Computed values

C54-TiSi$_2$, (001) surface plane, 4.3 Å thick film by LDA -> work function Φ 4.00 eV [measured: TiSi2 (Fddd): work function 3.95 eV]
alpha-SnS (Pnma, #62), 2D form, layer count 2 by HSE06@PBE (remark: doubtful) -> calculated energy gap 1.73 eV [measured: SnS (orthorhombic monolayer, Pnma): optical gap 1.4 eV (monolayer, UV-visible absorption)]
tetragonal HfO$_2$, neutral Hf vacancy, +2.25% biaxial (001) strain, 24-atom supercell, Hf-rich conditions by GGA-PBE (remark: doubtful: it includes the strain energy of another functional's geometry) -> E$_f$ 15.79 eV
Ga$_2$AlP$_3$ (P3m1, #156), (11$\bar{2}$0) surface plane, 7.7 Å thick film by GGA-PBE (remark: doubtful: it includes the strain energy of another functional's geometry) -> surface energy 0.82 J m-2
Zr$_2$TaC$_3$ (P$\bar{3}$m1, #164), neutral Zr vacancy, calculated in a cell of 24 atoms by r²SCAN -> average outward displacement of the defect's nearest neighbors 0.080 Å, maximum atomic displacement in the host lattice 0.088 Å
PdCs2I6(100) surface (No. 139), 18.5-Å-thick slab by GGA-PBEsol -> calculated minimum vertical band gap 0.540 eV
CaAg (Cmcm, #63), (001) surface plane, 11.7 Å thick film by GGA-PBE -> avg. NN distance r$_{NN}$ 3.012 Å, separation of the film's two opposite outermost atomic planes 9.214 Å, minimum distance between any two atoms 2.873 Å
hexagonal FeGe (P6/mmm), neutral Ge interstitial, 36-atom cell, Ge-rich by r²SCAN (remark: doubtful: it includes the strain energy of another functional's geometry) -> E$_f$ 1.19 eV
stishovite (SiO$_2$) (P4$_2$/mnm, #136) by LAK -> hole effective mass (harmonic mean over directions) 1.259 mₑ
NaLiAl$_2$Se$_4$ (C222$_1$, #20), (100) surface plane, 9.1 Å thick film by GGA-PBEsol -> IP 4.85 eV
NbSi$_3$C$_4$ (P3m1, #156), Ta at the Nb position, site fraction 1/4 by r2SCAN+rVV10 (remark: doubtful: it includes the strain energy of another functional's geometry) -> substitution energy E$_{sub}$ -0.42 eV
CuH (P63mc), (10-10) surface, 4.9 Å film by PBE+D3 -> electron affinity χ 4.08 eV
Mg$_2$ZnO$_3$ (Cmc2$_1$, #36) by LDA (remark: doubtful: it includes the strain energy of another functional's geometry) -> energy of mixing ΔE$_{mix}$ (reference states: ZnO and MgO, both in space group P63mc) -5.594 meV/atom
Ga$_8$Al$_2$AsP$_3$Sb$_6$ (P1, #1) by PET-MAD-S 1.6+D3(BJ) (machine-learned potential) -> heat of formation -0.30 eV per atom
GaSb (P4/mmm, #123), (110) surface plane, 5.8 Å thick film by PBEsol+D3(BJ) (remark: doubtful: it includes the strain energy of another functional's geometry) -> surface energy 0.70 J m-2
CaAgNiP$_2$ (I$\bar{4}$m2, #119) by MACE-MPA-0 (machine-learned potential) -> heat of formation -0.53 eV per atom
BAl$_2$P$_2$As (Imm2, #44), (100) surface plane, 3.7 Å thick film by r²SCAN -> IP 5.98 eV
Sn$_2$Pt$_2$S$_2$SbSe$_5$ (Cm, #8), close dopant pair by PBE+D3(BJ) -> minimum Sb–Sb separation 3.493 Å
phenacite-type Ge$_3$N$_4$, (0001) surface plane, 4.7 Å thick film by HSE06@PBE -> calculated minimum vertical band gap 1.375 eV
AuIn$_2$ (P4/nmm, #129), (100) surface plane, 8.9 Å thick film by r2SCAN+rVV10 (remark: doubtful: it includes the strain energy of another functional's geometry) -> surface energy 0.72 J m-2
antifluorite Mg2Ge (Fm-3m), In substituting for Ge, 1 in 16 by PET-MAD-S 1.6 (machine-learned potential) -> substitution energy E$_{sub}$ 1.13 eV
WMoS$_4$ (P$\bar{6}$m2, #187), Nb at the W position, site fraction 1/4 by optB88-vdW -> calculated widest gap in the density of states around E$_F$ 0.459 eV, calculated E$_{LUMO}$ − E$_{HOMO}$ 0.000 eV [measured: undoped WMoS4 (alloy, P63/mmc): band gap 1.4 eV (photoluminescence at ambient conditions)]
Ni$_3$Cd$_2$Sn$_2$ (C2/m, #12), (110) surface plane, 11.6 Å thick film by GGA-PBE -> mean density of states in a window of roughly ±0.2 eV centred on E$_F$ 0.655 states/eV per atom
Pt$_2$Pd$_3$ (Immm, #71), (110) surface plane, 9.1 Å thick film by GGA-PBEsol (remark: doubtful) -> mean density of states in a window of roughly ±0.2 eV centred on E$_F$ 2.036 states/eV per atom